DFT (LDA) run on PtSn3Te8 [No. 12] finished: formation energy = -0.19 eV atom⁻¹
PBE+U run on Fe3Co2NbO8 [C2] finished: formation energy = -1.87 eV atom⁻¹
DFT (LDA) run on B3Fe2W [No. 38] (remark: doubtful: it includes the strain energy of another functional's geometry) finished: formation energy = -0.37 eV atom⁻¹
RPBE run on InBAlN3 [P21] (remark: doubtful: it includes the strain energy of another functional's geometry) finished: formation energy = -0.44 eV atom⁻¹
PW91 run on β-silicon nitride, started as P63/m (remark: doubtful: it includes the strain energy of another functional's geometry) finished: formation energy = -1.05 eV atom⁻¹ [experiment: formation enthalpy = -828 kJ/mol (powder, 298.15 K, fluorine combustion calorimetry)]
DFT (r2SCAN) run on CrO9W2 [No. 123] finished: formation energy = -1.87 eV atom⁻¹
DFT (r2SCAN) run on B2K3NbO12Ta2 [No. 38] finished: formation energy = -2.86 eV atom⁻¹
r²SCAN+rVV10 run on LaOBiTe2 [P4/nmm] finished: formation energy = -1.74 eV atom⁻¹
DFT-PBEsol run on C2GaNb [No. 164] finished: formation energy = 0.30 eV atom⁻¹
MACE-MPA-0 (machine-learned potential) run on Ti3V3GeSi2 [P-62m] finished: formation energy = -0.57 eV atom⁻¹
DFT-PBEsol run on AuBiIn [F-43m] finished: formation energy = -0.09 eV atom⁻¹
PBE+U run on lithium manganese(III) oxide [No. 70] finished: formation energy = -2.17 eV atom⁻¹ [experiment: LiMnO2 (Pmmn): formation enthalpy = -839.4 kJ/mol (powder, 300 K)]
MACE-MPA-0 (machine-learned potential) run on Pt2Al3 [P-3m1] finished: formation energy = -0.99 eV atom⁻¹ [experiment: formation enthalpy = -475 kJ/mol, or -0.9846 eV/atom (quoted from the de Boer and Pretorius compilations)]
DFT-PBEsol run on MgGaAlO4 [Imma] finished: formation energy = -2.66 eV atom⁻¹
rSCAN run on Ge2Si2TaTi3 [No. 47] (remark: doubtful: it includes the strain energy of another functional's geometry) finished: formation energy = -0.41 eV atom⁻¹
r²SCAN+D3(BJ) run on Cd4S2SeTe [No. 156], P3m1 order with 10% unlike pairs (remark: doubtful: it includes the strain energy of another functional's geometry) finished: formation energy = -0.69 eV atom⁻¹
MACE-MPA-0 (machine-learned potential) run on C2GeSn3 [No. 20] finished: formation energy = 0.62 eV atom⁻¹
DFT-PBEsol run on Al4FeHgSe8 [No. 216] finished: formation energy = -0.62 eV atom⁻¹
DFT (r2SCAN) run on NiPd [No. 187] finished: formation energy = 0.10 eV atom⁻¹
PBE+U run on CaMn5O15Sr4 [No. 10] finished: formation energy = -2.45 eV atom⁻¹
AM05 run on Al2Mg3O8Sn [No. 8] (remark: doubtful: it includes the strain energy of another functional's geometry) finished: formation energy = -2.54 eV atom⁻¹
TPSS run on yttrium orthoaluminate [No. 160] finished: formation energy = -3.36 eV atom⁻¹ [experiment: YAlO3 (perovskite, Pnma): formation enthalpy = -1813.4 kJ/mol (298 K)]
DFT-PBEsol run on C14 Laves phase Fe2Ti [No. 194] (remark: doubtful) finished: formation energy = -0.33 eV atom⁻¹ [experiment: formation enthalpy = -87.4 kJ/mol, or -0.302 eV/atom]
PBE+D3(BJ) run on Al2AsP [No. 160] (remark: doubtful: it includes the strain energy of another functional's geometry) finished: formation energy = -0.49 eV atom⁻¹